In the lab, NaF (Fm-3m) shows a = 4.63 Å (298 K) and a density of 2.77 g/cm³. villiaumite (sodium fluoride) was studied in PBEsol, where its unit cell dimension a equals 4.628 Å, its crystal density equals 2.813 g/cm³, its mean nearest-neighbour (NN) spacing equals 2.314 Å, its minimum first-shell distance around Na equals 2.314 Å and its longest Na–X distance (X = first-shell neighbor) equals 2.314 Å.
In experiments on BaSe (Fm-3m), a = 6.6 Å and the density is 5.02 g/cm³ (cubic, 298 K). rock-salt BaSe in Fm-3m was studied in PBEsol, where its unit cell dimension a equals 6.550 Å, its crystal density equals 5.112 g/cm³, its mean nearest-neighbour (NN) spacing equals 3.275 Å and its average distance from Se to its 6 nearest neighbors equals 3.275 Å.
In the lab, unstrained GeTe (R3m) shows a density of 6.2 g/cm³ (approximate). In the lab, unstrained GeTe (rhombohedrally distorted NaCl type, R3m) shows a = 4.19, c = 10.6 Å. Within r2SCAN, alpha-germanium(II) telluride in R3m ((0001) biaxial strain, ε = -2%) is found to have a unit cell dimension a of 4.103 Å, a unit-cell edge length c of 11.32 Å, a crystal density of 6.042 g/cm³, a mean nearest-neighbour (NN) spacing of 2.787 Å, a minimum first-shell distance around Ge of 2.787 Å and a longest Ge–X distance (X = first-shell neighbor) of 3.307 Å.
In experiments on ZnO (wurtzite, P63mc) at ambient pressure, a = 3.249, c = 5.207 Å (298 K, natural zincite). In experiments on ZnO (zincite, P63mc) at ambient pressure, the density is 5.68 g/cm³ (from specific gravity). ZnO (zinc monoxide) (at 8 GPa) was studied in PBEsol, where its unit cell dimension a equals 3.185 Å, its unit-cell edge length c equals 5.140 Å, its crystal density equals 5.985 g/cm³, its mean nearest-neighbour (NN) spacing equals 1.941 Å, its minimum first-shell distance around Zn equals 1.941 Å and its longest Zn–X distance (X = first-shell neighbor) equals 1.948 Å.
When unstrained Sn (cubic (FCC lattice), Fd-3m) is measured, a = 6.491 Å. When unstrained Sn (grey tin, Fd-3m) is measured, the density is 5.75 g/cm³ (293 K). Within PBEsol, α-Sn in Fd-3m (+2.4% biaxial strain in the (111) plane) is found to have a unit cell dimension a of 6.613 Å, a crystal density of 5.459 g/cm³, a mean nearest-neighbour (NN) spacing of 2.843 Å, a minimum first-shell distance around Sn of 2.843 Å, a longest Sn–X distance (X = first-shell neighbor) of 2.871 Å and a strain perpendicular to the (111) plane of -1.536 %.
In the lab, CdS (F-43m) shows a = 5.818 Å (β (cubic)) and a density of 4.82 g/cm³ (cubic). Within PBEsol, zinc-blende CdS in F-43m is found to have a unit cell dimension a of 5.823 Å, a crystal density of 4.860 g/cm³, a mean nearest-neighbour (NN) spacing of 2.522 Å, a minimum first-shell distance around S of 2.522 Å and a longest S–X distance (X = first-shell neighbor) of 2.522 Å.
Experimentally, MoP (P-6m2) has a = 3.222, c = 3.191 Å (hexagonal) and a density of 7.34 g/cm³. Within PBEsol, WC-type molybdenum monophosphide is found to have a unit cell dimension a of 3.207 Å, a unit-cell edge length c of 3.173 Å, a crystal density of 7.459 g/cm³ and a mean nearest-neighbour (NN) spacing of 2.438 Å.
When BAs (F-43m) is measured, a = 4.777 Å (cubic, 298 K) and the density is 5.22 g/cm³ (zincblende, 300 K). cubic boron monoarsenide was studied in PBEsol, where its unit cell dimension a equals 4.769 Å, its crystal density equals 5.252 g/cm³ and its mean nearest-neighbour (NN) spacing equals 2.065 Å.
When AlN (P63mc) is measured, a = 3.11, c = 4.97 Å (wurtzite) and the density is 3.26 g/cm³ (point group 6mm). AlN (aluminium nitride) was studied in PBEsol, where its unit cell dimension a equals 3.114 Å, its unit-cell edge length c equals 4.984 Å, its crystal density equals 3.253 g/cm³, its mean nearest-neighbour (NN) spacing equals 1.891 Å and its average distance from N to its 4 nearest neighbors equals 1.894 Å.
Measurements on ScN (Fm-3m) find a = 4.502 Å (rocksalt) and a density of 4.34 g/cm³ (NaCl type, 298 K). B1 scandium(III) nitride was studied in PBEsol, where its unit cell dimension a equals 4.465 Å, its crystal density equals 4.401 g/cm³, its mean nearest-neighbour (NN) spacing equals 2.232 Å and its average distance from Sc to its 6 nearest neighbors equals 2.232 Å.
HfSiC2 in P-4m2 was studied in r2SCAN, where its unit cell dimension a equals 3.299 Å, its unit-cell edge length c equals 4.794 Å, its crystal density equals 7.338 g/cm³ and its mean nearest-neighbour (NN) spacing equals 1.996 Å.
AlBN2 in R3m ((11-20) biaxial strain, ε = -2%) was studied in PBEsol, where its unit cell dimension a equals 2.814 Å, its unit-cell edge length c equals 13.74 Å, its crystal density equals 3.421 g/cm³, its mean nearest-neighbour (NN) spacing equals 1.613 Å, its minimum first-shell distance around Al equals 1.788 Å and its longest Al–X distance (X = first-shell neighbor) equals 1.849 Å.
In experiments on AuAl2 (face-centred cubic, Fm-3m) at ambient pressure, a = 6 Å. In experiments on AuAl2 (fcc, Fm-3m) at ambient pressure, the density is 7.71 g/cm³ (X-ray density from lattice constant). purple plague (AuAl2) in Fm-3m (at 7.5 GPa) was studied in PBEsol, where its unit cell dimension a equals 5.890 Å, its crystal density equals 8.156 g/cm³, its mean nearest-neighbour (NN) spacing equals 2.550 Å, its minimum first-shell distance around Au equals 2.550 Å, its longest Au–X distance (X = first-shell neighbor) equals 2.550 Å and its ΔV/V0 equals -5.542 %.
In the lab, AlAs (F-43m) shows a = 5.66 Å (zincblende, 291 K) and a density of 3.76 g/cm³ (cubic, 300 K). Within PBEsol, AlAs (aluminium arsenide) is found to have a unit cell dimension a of 5.682 Å, a crystal density of 3.690 g/cm³, a mean nearest-neighbour (NN) spacing of 2.460 Å and an average distance from Al to its 4 nearest neighbors of 2.460 Å.
Measurements on YGa2 (P6/mmm) find a = 4.2, c = 4.1 Å. YGa2 in P6/mmm was studied in PBEsol, where its unit cell dimension a equals 4.160 Å, its unit-cell edge length c equals 4.046 Å, its crystal density equals 6.253 g/cm³, its mean nearest-neighbour (NN) spacing equals 2.648 Å, its minimum first-shell distance around Ga equals 2.402 Å and its longest Ga–X distance (X = first-shell neighbor) equals 2.402 Å.
Measurements on AlF3 (R-3c) at ambient pressure find a = 4.93 Å. Measurements on AlF3 (trigonal, R-3c) at ambient pressure find a density of 3.1 g/cm³. rhombohedral aluminum trifluoride (at 5 GPa) was studied in PBEsol, where its unit cell dimension a equals 4.679 Å, its unit-cell edge length c equals 12.56 Å, its crystal density equals 3.513 g/cm³, its mean nearest-neighbour (NN) spacing equals 1.806 Å, its minimum first-shell distance around Al equals 1.806 Å and its longest Al–X distance (X = first-shell neighbor) equals 1.806 Å.